Computed values

## perovskite RbMnF3 (Pm-3m)
HSE06 hybrid DFT results
high-frequency dielectric constant: 2.26
n: 1.50
Δn: 0.000
R (below E_g): 0.041
electronic polarizability volume: 5.40 Å³ per formula unit
experiment: electronic permittivity = 2.1 (300 K, infrared reflectivity), refractive index = 1.459

## rubidium metatitanate (Rb2TiO3) (Cmce)
r2SCAN meta-GGA results
F_vib including zero-point energy at 50 K: 50 meV/atom
F_vib including zero-point energy at 100 K: 46 meV/atom
F_vib including zero-point energy at 200 K: 28 meV/atom
F_vib including zero-point energy at 298 K: 1 meV/atom
F_vib including zero-point energy at 600 K: -121 meV/atom
F_vib including zero-point energy at 1000 K: -340 meV/atom

## Ag4HgGe2S7 (Cc)
r2SCAN meta-GGA results
cell volume per atom: 22.7 Å3/atom
experiment: volume = 22.32 Å³/atom (diffraction)

## KAsSe2 (Cc)
HSE06 hybrid DFT results
high-frequency dielectric constant: 4.95
n: 2.23
Δn: 0.387
R (below E_g): 0.144
electronic polarizability volume: 16.4 Å³ per formula unit

## hafnium carbodiimide (Hf(CN2)2) (Pbcn)
r2SCAN meta-GGA results
high-frequency dielectric constant: 4.11
ionic contribution to the dielectric constant: 7.57
n: 2.03
Δn: 0.590
R (below E_g): 0.115
electronic polarizability volume: 13.7 Å³ per formula unit

## Mg6Sn2Ge (P-3m1)
r2SCAN meta-GGA results
maximum polar-mode LO frequency ω_LO: 275 cm-1

## double perovskite Sr2ScNbO6 (P21/c), conduction electrons
r2SCAN+SOC results
thermoelectric power at 600 K and a carrier density of 1e+18 cm⁻³: -726 μV/K
thermoelectric power at 600 K and a carrier density of 1e+19 cm⁻³: -528 μV/K
thermoelectric power at 600 K and a carrier density of 1e+20 cm⁻³: -334 μV/K
thermoelectric power at 600 K and a carrier density of 1e+21 cm⁻³: -152 μV/K

## thallic iodate (Tl(IO3)3) (R-3)
r2SCAN+rVV10 results
F_vib including zero-point energy at 50 K: 61 meV/atom
F_vib including zero-point energy at 100 K: 58 meV/atom
F_vib including zero-point energy at 200 K: 43 meV/atom
F_vib including zero-point energy at 298 K: 21 meV/atom
F_vib including zero-point energy at 600 K: -84 meV/atom
F_vib including zero-point energy at 1000 K: -278 meV/atom